Computed values

ordered Ta0.25Nb0.75Se2 (P2/m, No. 10), -0.75% [100] uniaxial strain by GGA-PBEsol -> a-axis lattice constant 5.700 angstrom, unit-cell parameter b 3.405 angstrom, c lattice constant 13.07 angstrom, mass per unit volume 7.144 g cm⁻³, average nearest-neighbor distance ⟨d_NN⟩ 2.547 angstrom, shortest Nb nearest-neighbour distance 2.546 angstrom
tetragonal Ta5Si3, I4/mcm starting geometry by GGA-PBE -> calculated band gap E_g 0.00 eV [experiment: band gap = 0 eV (metallic, no gap)]
Zn2MgO3 (P-3m1, No. 164), at 12 gigapascals by HSEsol -> calculated band gap E_g 3.82 eV [experiment: Zn2MgO3 (alloy, P63mc): band gap = 3.99 eV (film, optical transmission)]
ordered InSe0.5S0.5 (R3m, No. 160) by DFT-LDA -> formation enthalpy -0.54 eV/atom
GaP (F-43m), on the lattice of GaAs by optB88-vdW -> Poisson's ratio (Voigt–Reuss–Hill average) 0.098, v_L (polycrystal) 5.117 km s⁻¹, polycrystalline transverse sound velocity 3.415 km s⁻¹, θ_D^el 384.6 K [experiment: unstrained GaP (F-43m): Poisson's ratio = 0.31 (single crystal), longitudinal speed of sound = 6.3 km/s, transverse speed of sound = 3.75 km/s, Debye temperature = 444 K (from elastic constants)]
SbAs (R3m, No. 160), shear strain of +1.5% between the [11-20] and [0001] directions by r²SCAN (remark: without LO-TO splitting) -> highest phonon wavenumber at q = 0 (without LO–TO splitting) 198 cm⁻¹
CuO (P42/mmc), -1.2% biaxial strain in the (001) plane by GGA-PBE -> calculated band gap E_g 0.00 eV
rock-salt LaAs (Fm-3m) by MACE-MPA-0 (machine-learned potential) -> mean atomic volume 29.8 Å^3/atom [experiment: volume = 29.09 Å³/atom (diffraction)]
PbSnO2Te (I4mm) by GGA-PBE -> mean atomic volume 21.1 Å^3/atom
SnZrMg4O8 (P2/m, No. 10), under biaxial strain of +3% in the (001) plane by MACE-MPA-0+D3(BJ) (machine-learned potential) -> E(ε) − E(0) 14.95 meV atom⁻¹, average in-plane stress (tensile positive) 6.385 GPa
KRbMn2O3 (R-3m), at 3 GPa by HSE -> magnetization M 1.42 μB/atom
Ta2ZnSn (Pmmm), -0.8% biaxial strain in the (001) plane by PET-OMAD-S (machine-learned potential) -> mean atomic volume 17.2 Å^3/atom
AlTi2C MAX phase, at 3 gigapascals by r²SCAN -> DOS near E_F (about ±0.2 eV) 0.321 states/eV per atom
ScGaLa2O6 (P4/mmm, No. 123), at 20 gigapascals by DFT-LDA -> mean atomic volume 11.0 Å^3/atom
AlGa2P3 (Cmc21, No. 36), ordered, space group Cmc21, 56% unlike pairs by GGA-PBE -> energy measured from that of the Cmc21 ordering with an unlike-pair fraction of 44% 0.479 meV atom⁻¹
MoAg (Cmmm), -2% biaxial strain in the (100) plane by RPBE -> DOS near E_F (about ±0.2 eV) 0.732 states/eV per atom, mean Fermi velocity ⟨v_F⟩ 5.523 10⁵ m/s
ZrO2 (P42/nmc), +3% biaxial strain in the (110) plane, other dimensions held by GGA-PBE (remark: without LO-TO splitting) -> highest phonon wavenumber at q = 0 (without LO–TO splitting) 584 cm⁻¹ [experiment: unstrained ZrO2 (tetragonal, P42/nmc): highest zone-centre phonon = 648 cm⁻¹ (powder, Raman spectroscopy)]
ceria (CeO2) (Fm-3m) by rSCAN -> calculated band gap E_g 2.17 eV [experiment: band gap = 3.2 eV (cubic)]
Ti2SnCaO6 (P4/mmm, No. 123) by DFT-LDA (remark: doubtful) -> effective mass of electrons 0.60 m_0
AlGaInN3 (Cm, No. 8), under biaxial strain of -1.2% in the (010) plane by HSE06@PBE -> calculated minimum direct energy gap 2.429 eV
2H-InAgO2, under biaxial strain of -1% in the (0001) plane by GGA-PBE -> lattice strain perpendicular to the (0001) planes 0.534 %
ordered In0.5Al0.5N (C2/m, No. 12) by r²SCAN (remark: without LO-TO splitting) -> highest phonon wavenumber at q = 0 (without LO–TO splitting) 711 cm⁻¹
Ga2YN3 (P3m1, No. 156) by PET-OMat-S (machine-learned potential) (remark: doubtful: the cell is unstable against strain in DFT) -> G_VRH 43.14 GPa, Young's modulus (Voigt–Reuss–Hill average) 116.3 GPa, stiffness matrix element C11 220.5 GPa, stiffness matrix element C12 75.72 GPa, stiffness matrix element C13 69.80 GPa, stiffness matrix element C33 287.8 GPa
W4S2Se3Te3 (P3m1, No. 156) by optB88-vdW (remark: doubtful: it includes the strain energy of another functional's geometry) -> formation enthalpy -0.37 eV/atom
Cu8HfSrGe2 (Cmmm, No. 65) by GGA-PBEsol -> maximum first-shell Sr–neighbour separation r_max 2.872 angstrom
BiIn2GaSe6 (R3) by HSE06@PBE -> calculated band gap E_g 1.16 eV
B2AsSb (P-4m2) by PBE+D3(BJ) -> frequency of the lowest Γ-point optical mode (negative values denote imaginary frequencies) 155.9 cm⁻¹
ordered Ge1.5Si1.5N4 (C2, No. 5), +3.6% [100] uniaxial strain by GGA-PBE -> maximum first-shell Ge–neighbour separation r_max 1.890 angstrom, average strain perpendicular to the loading direction -0.831 %
PbTl (R-3m, No. 166) by GGA-PBE -> mean atomic volume 31.5 Å^3/atom
ordered NiGe0.5Si0.5 (P21/m, No. 11), under biaxial strain of +1% in the (001) plane by SevenNet-0 (machine-learned potential) -> E(ε) − E(0) 1.034 meV atom⁻¹, average in-plane stress (tensile positive) 1.272 GPa
AlCuNiTi (P4mm, No. 99) by GGA-PBE -> Drude ħω_p (c-axis component) 4.327 eV, direction-averaged ρλ 8.453 10⁻¹⁶ Ω m², ρλ figure of merit for basal-plane transport 7.141 10⁻¹⁶ Ω m², c-axis resistivity scaling figure of merit (ρ_0λ) 13.36 10⁻¹⁶ Ω m²
RuNiAl2 (P4mm), +0.5% uniaxial strain along [001] by RPBE -> DOS near E_F (about ±0.4 eV) 0.478 states/eV per atom, E(ε) − E(0) 0.270 meV atom⁻¹, uniaxial stress (tension positive) 1.145 GPa